Benchmark for Pr2Ni7P4 (Pmn21)

### Volume
| source | value | notes |
|---|---|---|
| r2SCAN | 14.11 Å³/atom | calculated |
| PBE | 14.07 Å³/atom | calculated |
| lab | 13.99 Å³/atom | diffraction |